BaLaPd₂Ga₂ [P3̄m1] | r²SCAN | calculated energy gap: 0.00 eV
CoAgTe4 [P2/m] | r²SCAN | lattice parameter along the a axis: 5.289 Å | b-axis lattice constant: 3.973 Å | unit-cell edge length c: 7.409 Å | density ρ: 7.227 g/cm3 | nearest-neighbor distance averaged over all atoms: 2.601 Å | mean bond length at the Co site for 6-fold coordination: 2.585 Å
InTe [P6̄m2] | rVV10 | calculated energy gap: 0.00 eV; vs expt.: InTe (I4/mcm): band gap = 0.22 eV (polycrystal, optical absorption)
Mn₃Fe₂NiAl₆ [Cmmm] | PBEsol | magnetic moment: 0.49 μB per atom
Hf2GeTiO8 [Cmm2] | PBEsol | lowest zone-center optical phonon frequency (negative if imaginary): 76.42 1/cm | average high-frequency dielectric constant: 5.423 | orientationally averaged refractive index in the long-wavelength limit: 2.329
VTaNbC₃ [P3̄m1] | MS-B86bl | E_form: -0.51 eV per atom
Rb2OsO2F4 [C2/m], +0.75% shear strain between [010] and [100] | PBEsol (remark: without LO-TO splitting) | ω_max(Γ): 934 1/cm
YInO₃ [Pnma], -1.6% (010) biaxial strain | DD-r²SCANH | calculated energy gap: 5.43 eV; vs expt.: unstrained YInO3 (P63cm): band gap = 3.8 eV (powder, diffuse reflectance edge)
Mg₂AuGaSe₄ [I4̄2m], at 4 GPa | MN15 | calculated min. direct gap: 3.542 eV
TlHBr [Immm] | AM05 | average high-frequency dielectric constant: 3.830 | orientationally averaged refractive index in the long-wavelength limit: 1.957
Ag2ScGe [P4/mmm] | rVV10 | V/N: 19.0 Å^3/atom
La3YAg4Te8 [P1] | PBEsol | longitudinal sound speed in the polycrystalline material: 3.159 km/s | polycrystalline shear wave velocity: 1.662 km/s | elastic-constant Debye temperature T_D: 177.2 K
Sn₄SSe₂Te [Cmmm] | PBEsol | V/N: 26.7 Å^3/atom
Ti₃ZnN [Pm3̄m] | HISS+SOC | V/N: 13.4 Å^3/atom
Rb₂Li₂SSe [P4mm] | BLYP | E_form: -1.42 eV per atom
TiMo₂S₄Se₂ [P3̄m1] | rVV10 | lowest zone-center optical phonon frequency (negative if imaginary): 23.14 1/cm
LaYV2O8 [I-4m2], at 12 GPa | HSE06 | calculated min. direct gap: 4.733 eV
Co₃Ni₂ [C2/m] | r²SCAN | ⟨d⟩ from the Co site to its 12 NNs: 2.468 Å
P₂O₃ [Fdd2] | r²SCAN | static ε_r: 4.9; vs expt.: P2O3 (P21/m): static permittivity = 3.2 (295 K, solid at melting point, slightly impure sample)
Ga₂GeS [I4̄2d] | PBEsol | m_e*: 0.06 m_e
Mg2Zn4S3Te3 [P3m1] | PBEsol | bulk modulus K: 54 GPa
SrCaAuBi [F4̄3m] | LDA (remark: doubtful: the gap is so narrow that the bands may be inverted) | m_e*: 0.10 m_e
CsNaCd₂Sb₂ [P3̄m1] | PBEsol+SOC | calculated energy gap: 0.00 eV
Mg₅ZnSSe₂Te₃ [Pm] | r²SCAN+D4 (remark: doubtful: it includes the strain energy of another functional's geometry) | mixing energy relative to Zn₆SSe₂Te₃ and Mg₆SSe₂Te₃ in the Pm structure: 20.02 meV per atom
ZrNiCuAl [F4̄3m], +0.75% (001) biaxial strain | MS-PBEl | electronic DOS in a window of about ±0.2 eV centered on the Fermi energy: 0.446 states/eV per atom | Fermi-surface average of v_F: 3.867 10⁵ m/s | total energy per atom referenced to zero strain: 0.686 meV per atom | mean in-plane stress σ_∥ (positive = tensile): 1.252 GPa
Mo3Ge [P4/mmm] | HSE06 | electronic DOS in a window of about ±0.2 eV centered on the Fermi energy: 0.674 states/eV per atom | Fermi-surface average of v_F: 5.026 10⁵ m/s
GaAl2B2N5 [Imm2], at 2 GPa | r²SCAN0 | calculated min. direct gap: 5.232 eV
LiRuF₆ [P312], +2.4% (0001) biaxial strain | PBEsol | magnetic moment: 0.38 μB per atom
Sr₄S₃Se [Pm3̄m] | r²SCAN | V/N: 28.5 Å^3/atom
MgAg2SiSe4 [I-42m] | PBEsol (remark: doubtful) | average high-frequency dielectric constant: 7.691 | orientationally averaged refractive index in the long-wavelength limit: 2.773
Y₂Sc₂AlN₅ [R3̄m] | RS-DDH | calculated energy gap: 0.99 eV
RbNaMgO₂ [C2/c], at 10 GPa | r²SCAN (remark: without LO-TO splitting) | ω_max(Γ): 679 1/cm